First-principles data

Calculations on ordered Ge0.5Si0.5C in R3m, No. 160 with optB88-vdW yield a V/N of 11.6 A^3/atom.
With HSE06@PBE, we obtain for NbLiO2S in Cc, No. 9 a calculated band gap of 1.86 eV.
With PBE, we obtain for a 2D slab of NbSSe (on the lattice of MoSSe) an avg. NN distance rNN of 2.490 Å, a geometric thickness (center to center of the outermost atoms) of 3.343 Å and an average of the 6 shortest interatomic distances from the Nb site of 2.514 Å.
Calculations on NiCoRu in P3m1, No. 156 with PET-OMat-S (machine-learned potential) (remark: without LO-TO splitting) yield a highest Γ-point phonon frequency of 259 1/cm.
With LDA, we obtain for 4H-SiC in P63mc a relative energy vs. the R3m polymorph of -0.39 meV atom⁻¹.
With PBE, we obtain for SnMoO4 in Cmmm, No. 65 a V/N of 12.2 A^3/atom.
With PBE, we obtain for bismuth nickelate (BiNiO3) in R3c, No. 161 (spins alternating (0001) planes) a V/N of 11.7 A^3/atom.
With PBEsol, we obtain for PZT 50/50 (Pb2ZrTiO6) in Fm-3m, No. 225 (at 2.5 GPa) a V/N of 12.9 A^3/atom.
Calculations on ordered In0.5Ga0.5N in Ima2, No. 46 with GFN1-xTB (tight binding) yield an energy relative to the R3m ordering of -12.99 meV atom⁻¹.
With GFN1-xTB (tight binding), we obtain for β-gallium nitride (+1.5% uniaxial strain along [111]) an E(ε) − E(0) of 1.507 meV atom⁻¹ and a longitudinal stress in uniaxial tension (+) or compression (−) of 2.478 GPa.
As measured, AlSb (F-43m) has a formation enthalpy of -50.4 kJ/mol (298 K, tabulated standard enthalpy). With rSCAN, we obtain for AlSb in F-43m (remark: doubtful: it includes the strain energy of another functional's geometry) a formation enthalpy of -0.29 eV per atom.
With r2SCAN, we obtain for a sheet of ZnO (+0.75% biaxial strain in its plane) an ionization potential (IP) of 4.35 eV.
With PBEsol, we obtain for PbSi5 in C2/m, No. 12 (+3% biaxial strain in the (010) plane) a V/N of 23.6 A^3/atom.
When TiSi (Pnma) is measured, the formation enthalpy is -145 kJ/mol (direct reaction calorimetry). With PBEsol, we obtain for FeB-type titanium monosilicide a formation enthalpy of -0.85 eV per atom.
With r2SCAN, we obtain for dhcp aluminum (at 3 GPa) a lowest ω_opt(Γ) (< 0 if imaginary) of 106.1 1/cm.
Calculations on Ti5SiN8 in I-4, No. 82 (+2% uniaxial strain along [100]) with PBE yield a length of lattice vector c of 6.919 Å, a ρ of 3.647 g/cm^3, a minimum first-shell coordination distance d_min of Si of 1.775 Å, a maximum distance from Si to its first-shell neighbors of 1.779 Å and a mean lateral strain ε_lat of -0.949 %.
With EAM (force field), we obtain for AlCuCoW in Pmm2, No. 25 (remark: doubtful: it relaxed to a cell whose proportions differ from the given one's by over 8%) a bulk modulus B0 of 157 GPa.
With LDA, we obtain for ordered Hf0.25Ti0.75O2 in C222, No. 21 an electron effective mass of 0.62 m_0.
Calculations on cubic cobalt(II) oxide in Fm-3m, No. 225 with PBE (remark: not the ground state) yield a magnetization M of 1.44 Bohr magnetons per atom.
Calculations on a 2D slab of ReMoS2Se2 (+1.6% biaxial strain in its plane) with revPBE yield a work function of 4.22 eV.
With rigid-ion Morse (force field), we obtain for lithium aluminate (LiAlO2) in P6_3/mmc, No. 194 (remark: without LO-TO splitting) a highest Γ-point phonon frequency of 1147 1/cm.
Calculations on Mg2Cd2SeTe3 in C2 with HSE06 yield a calculated smallest direct gap of 2.300 eV.
With PET-MAD-S 1.6+D3(BJ) (machine-learned potential), we obtain for BiSbSeTe2 in R3m, No. 160 (at 3 GPa) (remark: without LO-TO splitting) a highest Γ-point phonon frequency of 181 1/cm.
Calculations on Sn2GeSi3N8 in C2 (+0.8% biaxial strain in the (001) plane) with PBE yield a maximum distance from N to its first-shell neighbors of 2.055 Å and an out-of-plane strain ε⊥ for the (001) orientation of -0.502 %.